ScIr2B2 (Fddd) was studied in DFT (r2SCAN), where its density equals 10.86 g/cc, its cohesive energy (E$_{coh}$) equals 6.85 eV per atom and its density of states at the Fermi level equals 0.51 per eV per atom.
CoO2 (P42/mnm) was studied in DFT (r2SCAN), where its density equals 5.91 g/cc, its decomposition energy ΔE$_{d}$ (compound minus competing phases) equals -7 meV/atom, its cohesive energy (E$_{coh}$) equals 4.59 eV per atom and its density of states at the Fermi level equals 0.18 per eV per atom.
Sc$_{2}$CuGa$_{3}$ (Pmm2) was studied in DFT (r2SCAN), where its G-modulus equals 65 GPa and its elastic modulus (E) equals 160 GPa.
ordered Mg$_{0.8}$Zn$_{0.2}$S (R$\bar{3}$m) was studied in r2SCAN+rVV10, where its magnetic moment equals 0.0 μB/atom.
Within PBEsol+DMFT at 600 K with a fixed double counting, paramagnetic, Co$_{2}$Be (I4/mcm) (double counting: fixed, kelvin: 600) is found to have a DMFT spectral gap in the paramagnetic state of 0.0 eV, a mass enhancement m*/m from DFT+DMFT of 2.0, a linear specific-heat coefficient γ (DMFT, per f.u.) of 54.1 mJ/(mol K²), a largest persistent on-site moment along one axis in the paramagnetic DMFT solution of 0.6 μ_B and a largest single-axis instantaneous local moment from dynamical mean-field theory of 1.50 μ_B.
Within r2SCAN+U+V (U and V by linear response), K$_{3}$Cr$_{4}$F$_{12}$ (R$\bar{3}$) (element: Cr) is found to have a maximum local magnetic moment (r2SCAN+U+V) of 3.17 μ_B.
Within DFT (r2SCAN), Lu$_{2}$Mn$_{2}$FeGaSi$_{4}$ (P4/mnc) is found to have a magnetic moment of 0.0 μB/atom.
Within DFT (r2SCAN), ordered CuAs$_{0.5}$P$_{1.5}$ (P$\bar{1}$) is found to have a formation enthalpy of -0.1 eV per atom.
ThNTe (P4/nmm) was studied in r2SCAN+rVV10, where its maximum atomic magnetic moment μ$_{max}$ equals 0.37 μ_B, its magnetization equals 0.00 T, its absolute DOS spin polarization at E$_{F}$ equals 0.0 % and its magnetic energy difference ΔE = E$_{other}$ − E$_{FM}$ (lowest-energy other order) equals -9.2 meV per magnetic atom.
CaYbO$_{2}$ (R$\bar{3}$m) was studied in hybrid DFT (HSE06), where its computed band gap equals 1.1 eV.
Within DFT (PBE), BaNdCuSe$_{3}$ (Cmcm) is found to have a density of 5.85 g/cc and a decomposition energy ΔE$_{d}$ (compound minus competing phases) of -56 meV/atom.
Within HSEsol, Be$_{3}$Se$_{2}$S (Cmc2$_{1}$) is found to have a magnetic moment of 0.0 μB/atom.
BiTe$_{2}$S (Cmcm) was studied in optB86b-vdW, where its magnetic moment equals 0.0 μB/atom.
TlAgF$_{6}$ (P$\bar{1}$) was studied in hybrid DFT (HSE06), where its computed band gap equals 2.8 eV.
Within a fit to the RPA's screening (on r2SCAN's bands), Sr3SnSe4 (Fmm2) is found to have a reciprocal screening length of 1.17 Å⁻¹.
NiCuAl3 (P21/m) was studied in DFT (r2SCAN), where its computed band gap equals 0.0 eV.
Au$_{2}$ThCl$_{6}$ (Ibam) was studied in r2SCAN+rVV10, where its density equals 5.54 g/cc, its decomposition energy ΔE$_{d}$ (compound minus competing phases) equals 105 meV/atom and its cohesive energy (E$_{coh}$) equals 3.91 eV per atom.
Within vdW-DF3-opt2, Pb$_{3}$CdCl$_{8}$ (R$\bar{3}$m) is found to have a formation enthalpy of -1.3 eV per atom.
SrAl$_{2}$Te$_{4}$ (I422) was studied in r2SCAN+rVV10, where its formation enthalpy equals -1.0 eV per atom.
Within the learned potential PET-OMATPES, at its own relaxed structure and not DFT's, Mn$_{3}$B$_{2}$O$_{6}$ (C2/m) is found to have a volume V after geometry optimisation with a machine-learned force field of 10.65 Å³ per atom, a MLIP formation energy (MLIP-relaxed structures) of -2.250 eV per atom and a ΔE$_{MLIP}$ vs. competing phases (all phases MLIP-relaxed) of 25 meV/atom. In experiments on Mn3B2O6 (Pnnm), the volume is 10.44 Å³/atom (diffraction).
Within r2SCAN+rVV10, palladium trichloride (P3$_{1}$12) is found to have a density of 4.00 g/cc, a decomposition energy ΔE$_{d}$ (compound minus competing phases) of -39 meV/atom and a cohesive energy (E$_{coh}$) of 2.76 eV per atom.
Within hybrid DFT (HSE06), Cs3AcF6 (R-3) is found to have a computed direct band gap of 7.34 eV.
BaMgGe (P4/nmm) was studied in DFT (r2SCAN), where its volume per atom equals 29 Å³ per atom. When it is measured, the volume is 28.42 Å³/atom (diffraction).
bismuth oxysulfide (Cmce) was studied in r2SCAN+D4, where its density equals 9.05 g/cc and its decomposition energy ΔE$_{d}$ (compound minus competing phases) equals -38 meV/atom.
Mg$_{3}$(BO$_{3}$)I$_{3}$ (P2$_{1}$) was studied in DFT (PBE), where its magnetic moment equals 0.0 μB/atom.
Within HSE06 with spin-orbit coupling, rubidium tetrabromoaurate (P2$_{1}$/c) is found to have a computed band gap of 2.4 eV.
BiCdO$_{2}$I (P2$_{1}$/m) was studied in an optimally tuned hybrid with spin-orbit coupling, where its computed band gap equals 3.6 eV. In the lab, BiCdO2I (alloy, I4/mmm) shows a band gap of 2.52 eV (nanostructure, optical absorption edge).
Within r2SCAN+rVV10, zinc hydroxyfluoride (P6$_{3}$mc) is found to have a volume per atom of 9 Å³ per atom. In experiments on Zn(OH)F (Pnma), the volume is 9.38 Å³/atom (diffraction).
Within hybrid DFT (HSE06), LaInSiO$_{5}$ (C2/c) is found to have a formation enthalpy of -2.8 eV per atom.
Within DFT (PBE), rock-salt ZrSe (no spin) is found to have a formation enthalpy of -1.0 eV per atom.
Within r2SCAN+U+rVV10, Cs$_{3}$Mn$_{2}$Cl$_{9}$ (Cm) is found to have a volume per atom of 28 Å³ per atom.
In$_{2}$SiS$_{4}$ (I$\bar{4}$) was studied in DFT (r2SCAN), where its formation enthalpy equals -0.6 eV per atom.